Calculated properties

| Compound | Symmetry | Functional | Result | observed |
|---|---|---|---|---|
| Li2Si2O5 | Pbcn | r²SCAN | volume 11.0 Å³/atom | volume 11.06 Å³/atom (diffraction) |
| PaNi3 | P63/mmc | r²SCAN | shear modulus 52 GPa; Young's modulus 142 GPa | - |